Calculations on Cd4SeTe3 (space group P3m1) with GGA-PBEsol yield a cell parameter a of 4.518 angstrom, a unit-cell parameter c of 14.79 angstrom, a crystallographic density Dx of 5.788 g/cm3 and an average nearest-neighbor distance of 2.744 angstrom.

With r²SCAN, we obtain for Nb2Mo2GeSi7 (space group P4mm, #99) a calculated bandgap energy of 0.00 eV.

With PBEsol+D3, we obtain for In6AlAs7 (space group Cm, #8) (remark: doubtful: it includes the strain energy of another functional's geometry) a ΔHf of -0.23 eV per atom.

Calculations on GeHfO4 (space group Cmmm, #65) (-0.8% uniaxial strain along [001]) with GGA-PBE yield a wavenumber of the lowest-lying optical phonon at the Brillouin zone centre (negative if imaginary) of 133.5 1/cm.

Calculations on ilmenite-type NaNbO3 (space group R-3) with GLLB-SC (remark: doubtful) yield an orientationally averaged effective hole mass (harmonic average) of 3.426 m_0.

With GGA-PBEsol, we obtain for α-germanium telluride (space group R3m, #160) (remark: without LO-TO splitting) a maximum zone-center phonon frequency (no LO-TO splitting) of 123 1/cm. Experiment gives it a highest zone-centre phonon of 122 cm⁻¹ (rhombohedral, A1 mode, Raman).

With GW (G0W0@PBEsol), we obtain for CsCl-type sodium iodide a calculated smallest direct gap of 4.621 eV. When NaI (Fm-3m) is measured, the band gap is 5.9 eV.

With GGA-PBE, we obtain for rhombohedral perovskite cesium germanium chloride (+1.5% biaxial strain in the (0001) plane) a relative change in the (0001) interplanar spacing of -1.441 %.

Calculations on LaLuO3 (lanthanum lutetium oxide) (space group P3m1, #156) with B3LYP yield a calculated bandgap energy of 6.14 eV. As measured, LaLuO3 (perovskite, Pnma) has an optical gap of 5.6 eV.

Calculations on HfZrN2 (space group P-3m1, #164) (+1.5% uniaxial strain along [11-20]) with r²SCAN yield an average lateral strain of -0.299 %.

With GGA-PBE, we obtain for Sc6Ni16Si7 (space group Fm-3m) a largest on-site spin moment of 0.000 μB.

Calculations on Mg5Se4Te (space group I-4m2, #119) with PET-MAD-S 1.6 (machine-learned potential) yield a wavenumber of the lowest-lying optical phonon at the Brillouin zone centre (negative if imaginary) of 48.75 1/cm.

With PET-MAD-S 1.6 (machine-learned potential), we obtain for hcp lanthanum (+2.4% uniaxial strain along [11-20]) (remark: doubtful: it relaxed to a cell whose proportions differ from the given one's by over 8%) an energy relative to the unstrained structure of 2.562 meV/atom and a uniaxial stress (+ tensile, − compressive) of 0.901 GPa.

With GGA-PBE, we obtain for HfNbAlC (space group P-3m1, #164) (-1.5% uniaxial strain along [0001]) an electronic DOS in a window of about ±0.2 eV centered on the Fermi energy of 0.321 states/eV per atom, an energy relative to the unstrained structure of 2.629 meV/atom and a uniaxial stress (+ tensile, − compressive) of -3.601 GPa.

Calculations on SiC (silicon carbide) (space group Pmma, #51) with GFN1-xTB (tight binding) yield a mean atomic volume of 11.6 A^3/atom. When SiC (R3m) is measured, the volume is 10.35 Å³/atom (diffraction).

Calculations on hexagonal close-packed ruthenium (at 6 GPa) with GGA-PBEsol yield a mean atomic volume of 13.1 A^3/atom. When Ru (P63/mmc) at ambient pressure is measured, the volume is 13.57 Å³/atom (diffraction).

With optB86b-vdW, we obtain for ReRu (space group Pm-3m) a net spin moment of 0.16 μB/atom.

With r2SCAN+rVV10, we obtain for NbMoSe2Te2 (space group P-6m2) (+2% biaxial strain in the (0001) plane) a calculated bandgap energy of 0.00 eV.

Calculations on AgBr (silver bromide) (space group F-43m, #216) (+1.5% biaxial strain in the (001) plane, other dimensions held) with GFN1-xTB (tight binding) yield a conduction-band effective mass of 0.71 m_0. In experiments on unstrained AgBr (Fm-3m), the electron mass is 0.287 m_e (polaron).

With GGA-PBEsol, we obtain for CsTiF3 (space group Pm-3m, #221) a cell parameter a of 4.265 angstrom, a crystallographic density Dx of 5.089 g/cm3 and an average nearest-neighbor distance of 2.309 angstrom.

Calculations on Sr2HfGeO6 (space group Fm-3m, #225) with LDA yield a calculated bandgap energy of 4.78 eV.

Calculations on Sc2Pd3Al3 (space group P-4m2, #115) with GGA-PBEsol yield a mean atomic volume of 16.1 A^3/atom.

With GGA-PBE, we obtain for KTaS3 (space group Pm-3m, #221) a mean atomic volume of 23.0 A^3/atom.

With GW (G0W0@LDA), we obtain for WMoS4 (space group P-6m2, #187) a calculated bandgap energy of 1.30 eV. When WMoS4 (alloy, P63/mmc) is measured, the band gap is 1.4 eV (photoluminescence at ambient conditions).

With GGA-PBE, we obtain for Cr3MnGaAl (space group P4mm, #99) a mean atomic volume of 12.4 A^3/atom.

With GGA-PBEsol, we obtain for SnSiO4 (space group P2_12_12, #18) (remark: doubtful) an orientationally averaged effective hole mass (harmonic average) of 2.122 m_0.

With PET-MAD-S 1.6 (machine-learned potential), we obtain for LiRh3 (space group Imm2) (+0.8% biaxial strain in the (100) plane) a mean atomic volume of 13.4 A^3/atom.

Calculations on MoWS2Te2 (space group P-6m2, #187) (-0.75% biaxial strain in the (0001) plane) with MACE-MPA-0+D3(BJ) (machine-learned potential) yield a wavenumber of the lowest-lying optical phonon at the Brillouin zone centre (negative if imaginary) of 16.27 1/cm.

With rVV10, we obtain for Ga2Se2Te (space group R-3m, #166) an electronic DOS in a window of about ±0.2 eV centered on the Fermi energy of 0.322 states/eV per atom, a G_Hill of 9.66 GPa, a Young's modulus (Voigt–Reuss–Hill average) of 26.73 GPa, a C11 of 88.08 GPa, a C12 of 41.08 GPa and a C13 of 21.98 GPa.

Calculations on Si7C (space group P-43m) with PET-OMat-S (machine-learned potential) yield a G_Hill of 65.29 GPa, a Young's modulus (Voigt–Reuss–Hill average) of 161.5 GPa, a C11 of 167.1 GPa, a C12 of 69.91 GPa, a C44 of 79.59 GPa and a Poisson's ratio (Voigt–Reuss–Hill average) of 0.237.

With SevenNet-l3i5 (machine-learned potential), we obtain for TeMoO6 (space group P21/m) a G_Hill of 101.6 GPa and a Young's modulus (Voigt–Reuss–Hill average) of 245.9 GPa.

Calculations on La2Rh2Li (space group P4/mbm, #127) with RPBE yield a wavenumber of the lowest-lying optical phonon at the Brillouin zone centre (negative if imaginary) of 32.61 1/cm.